First-principles data

crystal & space group & system & functional & remark & result & observed \\
\hline
Al2CuHf2Ni3 & No. 156 & - & rSCAN & - & electronic DOS in a window of about ±0.2 eV centered on the Fermi energy 0.382 states/eV per atom & - \\
C2H7N3O2 & No. 2 & - & HSE06+D3(BJ) & - & mean atomic volume 7.8 Å3/atom & volume = 7.98 Å³/atom (293 K, diffraction) \\
Bi2FInO4 & No. 12 & +1.6% biaxial strain in the (001) plane, other dimensions held & hybrid DFT (HSE06) & - & calculated Eg 3.33 eV & - \\
MAX-phase CGaV2 & - & -1% biaxial strain in the (0001) plane & CHGNet 0.3.0 (machine-learned potential) & - & energy difference ΔE with respect to the unstrained lattice 1.097 meV atom⁻¹; average in-plane stress (tensile positive) -1.690 GPa & - \\
copper(I) antimonide (Cu3Sb) & No. 194 & - & DFT (r2SCAN) & - & mean atomic volume 14.6 Å3/atom & - \\
Mn2PtAl3 & Pmmm & spins parallel & DFT-LDA & - & electronic DOS in a window of about ±0.4 eV centered on the Fermi energy 0.736 states/eV per atom; spin polarization near EF -49.32 %; highest spin moment of any atom 1.390 μ_B & - \\
Br6TiZn & No. 148 & - & PET-MAD-S 1.6 (machine-learned potential) & - & lowest zone-center optical phonon frequency (negative if imaginary) -37.18 1/cm & - \\
CsCl-type RuV & - & - & hybrid DFT (HSE06) & - & mean atomic volume 13.1 Å3/atom & volume = 13.50 Å³/atom (diffraction) \\
CoNiSn2Sr & No. 129 & - & DFT (PBEsol) & - & ΔHf -0.32 eV per atom & - \\
YBrClI & P-1 & +1% uniaxial strain along [010], other dimensions held & DFT-LDA & - & effective mass of electrons 1.29 m0 & - \\
O6V2W & No. 5 & spins ferromagnetic & hybrid DFT (HSE06) & - & highest spin moment of any atom 1.429 μ_B & O6V2W (P42/mnm): ordered moment = 0.9 μB (for V, neutron powder diffraction) \\
Cu4GeZn & No. 2 & - & DFT (r2SCAN) & - & a 2.686 Å; b-axis length 4.489 Å; c lattice constant 6.789 Å; density 8.670 g/cm^3; ⟨dNN⟩ 2.566 Å & - \\
LuO6Sc2Y & No. 164 & - & hybrid DFT (HSE06) & - & a 3.541 Å; c lattice constant 12.31 Å; density 5.588 g/cm^3; ⟨dNN⟩ 2.100 Å & - \\
CoGe4 & P3121 & - & DFT (r2SCAN) & - & c33 217.8 GPa; c44 63.85 GPa; Poisson's ratio (Hill) 0.241; longitudinal sound velocity vl (polycrystalline) 5.111 km/s; shear sound speed (polycrystalline) 2.985 km/s; Debye characteristic temperature from elastic data 389.8 K & - \\
CaNiO & No. 131 & - & optB86b-vdW & - & mean atomic volume 14.4 Å3/atom & - \\
gamma-lead tetragermanate & - & - & DFT (r2SCAN) & - & mean atomic volume 12.7 Å3/atom & volume = 12.59 Å³/atom (diffraction) \\
Ge2Ni2U & No. 139 & +3% biaxial strain in the (100) plane, other dimensions held & SCAN+rVV10 & - & net spin moment 0.00 μ_B/atom & - \\
CoIn3Pd4 & No. 10 & -0.8% biaxial strain in the (001) plane & PET-OMat-S (machine-learned potential) & - & energy difference ΔE with respect to the unstrained lattice 0.789 meV atom⁻¹; average in-plane stress (tensile positive) -0.952 GPa & - \\
Zr4CN & Cmmm & - & MACE-MPA-0 (machine-learned potential) & - & mean atomic volume 16.6 Å3/atom & - \\
AgScZn2 & No. 225 & - & DFT (PBEsol) & - & electronic DOS in a window of about ±0.2 eV centered on the Fermi energy 0.366 states/eV per atom; average Fermi velocity 5.934 10⁵ m/s; Hill-averaged shear modulus GH 41.37 GPa; Young's modulus E in the Hill approximation 108.9 GPa; c11 122.5 GPa; c12 87.16 GPa & - \\
Fe6NiPt & No. 123 & P4/mmm order with 33% unlike pairs & PBEsol+DMFT & - & maximum long-time d-shell magnetic moment in the paramagnetic phase 2.112 μ_B; maximum instantaneous local moment of a d shell 2.526 μ_B & - \\
BaFeO8S2 & No. 164 & -0.75% uniaxial strain along [0001] & PET-OMat-S (machine-learned potential) & - & energy difference ΔE with respect to the unstrained lattice 0.146 meV atom⁻¹; tension-positive uniaxial stress -0.391 GPa & - \\
HfMnPd & No. 107 & - & PET-OMat-S (machine-learned potential) & not the ground state & lowest zone-center optical phonon frequency (negative if imaginary) 129.9 1/cm & - \\
Ag2BaSn3 & No. 191 & - & SevenNet-l3i5 (machine-learned potential) & - & Hill-averaged shear modulus GH 7.89 GPa; Young's modulus E in the Hill approximation 22.46 GPa; c11 57.94 GPa; c12 42.88 GPa; c13 39.53 GPa; c33 79.49 GPa & - \\